Computed values

Q: What does B3LYP give for KAlSe2 (space group I4/mcm) ((001) plane strained biaxially by -1.2%)?
A: The photon energy at which the absorption coefficient reaches 10 μm⁻¹ is 5.057 eV, the reflectivity at 589 nm is 13.94 %, the optical constant n at 589 nm is 2.192, the extinction coefficient at 589 nm is 0.000, the optical constant n at 193 nm is 3.294 and the extinction coefficient at 193 nm is 1.524.

Task: estimate the EAM (force field) result for TiAg2Al (space group P4/mmm) (remark: doubtful: it relaxed to a cell whose proportions differ from the given one's by over 8%).
Answer: polycrystalline shear modulus in the Voigt-Reuss-Hill approximation 27.27 GPa, E_VRH 75.13 GPa, elastic stiffness constant C11 167.8 GPa, elastic stiffness constant C12 66.27 GPa, elastic stiffness constant C13 88.68 GPa and elastic stiffness constant C33 110.1 GPa

Q: What does rVV10 give for C4N5S3 (space group P-1) (+1% uniaxial strain along [010])?
A: The N(E) within ~0.4 eV of EF is 0.184 states/eV per atom, the elastic strain energy is 0.089 meV atom⁻¹ and the uniaxial stress (tension positive) is 0.255 GPa.

Q: What does PBEsol give for Ta2Nb2Ru5 (space group Immm)?
A: The wavenumber of the lowest-lying optical phonon at the Brillouin zone centre (negative if imaginary) is 96.38 cm⁻¹.

Task: estimate the PBEsol result for In2B4PSb5 (space group P3m1).
Answer: reflectivity at 589 nm 38.44 %, optical constant n at 589 nm 2.600, extinction coefficient at 589 nm 1.983, optical constant n at 193 nm 1.076 and extinction coefficient at 193 nm 2.427

Task: estimate the PBEsol result for Co2P (space group Fm-3m).
Answer: volume 11.0 A^3/atom
Experimentally, Co2P (Pnma) has a volume of 10.92 Å³/atom (diffraction).

Task: estimate the r2SCAN+rVV10 result for Sr2AuAl (space group R3m).
Answer: theoretical VBM–CBM gap 0.00 eV

Q: What does PBEsol give for CaCuO2 (space group Cmmm) ([001] axis strained uniaxially by +1.5%)?
A: The N(E) within ~0.2 eV of EF is 0.269 states/eV per atom, the elastic strain energy is 1.462 meV atom⁻¹ and the uniaxial stress (tension positive) is 2.707 GPa.

Q: What does HSE06 give for LiGe2P3 (space group Cm) (remark: doubtful: it includes the strain energy of another functional's geometry)?
A: The ΔHf is -0.13 eV per atom.

Q: What does TASK give for Y2VAsO8 (space group I-4)?
A: The photon energy at which the absorption coefficient reaches 10 μm⁻¹ is 3.884 eV, the reflectivity at 589 nm is 12.05 %, the optical constant n at 589 nm is 2.063, the extinction coefficient at 589 nm is 0.000, the optical constant n at 193 nm is 2.082 and the extinction coefficient at 193 nm is 0.484.

Q: What does PBEsol give for Mg4Pt2GaSn (space group P-6m2) ([1-100] axis strained uniaxially by +1%)?
A: The theoretical VBM–CBM gap is 0.00 eV.

Task: estimate the PBEsol+DMFT result for Co5Mn3 (space group Pmm2).
Answer: theoretical VBM–CBM gap 0.00 eV

Q: What does LDA give for Hf2Co3Ni4 (space group C2/m)?
A: The theoretical VBM–CBM gap is 0.00 eV.

Q: What does HSE06 give for Li2MgCl4 (space group Cmmm) (lattice fixed to that of Li2MgBr4)?
A: The theoretical Eg^dir is 6.603 eV and the hole effective mass mh* harmonically averaged over directions is 2.790 m₀.

Q: What does r2SCAN give for CoAg2Sn4 (space group C2/m)?
A: The D_calc is 8.386 g/cm³, the mean NN distance is 2.634 Å, the cell length a is 12.82 Å, the lattice parameter b is 4.145 Å, the cell length c is 5.691 Å and the lattice parameter β (conventional cell) is 100.9 deg.

Task: estimate the vdW-DF2 result for V6W (space group R-3) (lattice fixed to that of Ta6W).
Answer: N(E) within ~0.2 eV of EF 2.151 states/eV per atom